Benchmark for AlB2-type CrB2 (P6/mmm)

Band gap. Calculations give 0.00 eV with RPBE, 0.00 eV with DFT (LDA), 0.00 eV with BEEF-vdW, 0.00 eV with WC, 0.00 eV with DFT-r2SCAN, 0.00 eV with MS-B86bl, 0.00 eV with LDA+SOC, 0.00 eV with TPSS, 0.00 eV with DFT-PBE, 0.00 eV with AM05, 0.00 eV with DFT-HSE06, 0.00 eV with DFT-PBEsol, 0.00 eV with PBEsol+DMFT and 0.00 eV with SOGGA. In the lab it is 0 eV (a metal, no gap).

Bulk modulus. Calculations give 296 GPa with DFT (LDA), 244 GPa with PBE0, 263 GPa with rev-vdW-DF2, 239 GPa with revPBE, 231.1 GPa with DFT-HSE06, 265 GPa with vdW-DF-cx, 271.3 GPa with DFT-PBEsol, 227 GPa with DFT-r2SCAN, 232 GPa with r2SCAN+rVV10, 267 GPa with vdW-DF3-opt2, 259 GPa with HSEsol, 258 GPa with DFT-PBE, 270.5 GPa with PET-OMat-S (machine-learned potential) and 236 GPa with r2SCAN+D3. Measurements give 240.2 GPa (single crystal, 300 K, rectangular parallelepiped resonance), 230 GPa (powder, high-pressure X-ray diffraction) and 228 GPa.

Volume. Calculations give 7.52 Å³/atom with MACE-MPA-0 (a learned potential that was trained on PBE), at its own relaxed structure and not DFT's, 8.12 Å³/atom with B3LYP, 7.92 Å³/atom with PBE0, 7.47 Å³/atom with PBE+D3, 7.392 Å³/atom with DFT-PBEsol, 7.305 Å³/atom with SOGGA, 7.166 Å³/atom with DFT (LDA), 7.68 Å³/atom with DFT-PBE, 7.942 Å³/atom with DFT-HSE06, 7.667 Å³/atom with SevenNet-l3i5 (machine-learned potential), 7.939 Å³/atom with vdW-DF2, 7.82 Å³/atom with DFT-r2SCAN, 7.6 Å³/atom with vdW-DF3-opt2 and 7.83 Å³/atom with revPBE. In the lab it is 7.82 Å³/atom (diffraction).

C11. Calculations give 612 GPa with optB86b-vdW, 610 GPa with DFT-PBE, 635 GPa with r2SCAN+D4, 557 GPa with DFT (LDA), 631 GPa with revTPSS, 607.9 GPa with DFT-r2SCAN, 646 GPa with LAK, 644.8 GPa with DFT-HSE06, 591.2 GPa with MACE-MPA-0 (machine-learned potential), 579 GPa with revPBE, 662 GPa with PBE0, 534 GPa with AM05, 596.4 GPa with DFT-PBEsol and 597 GPa with BEEF-vdW. Measurements give 583.7 GPa (single crystal, 300 K, rectangular parallelepiped resonance).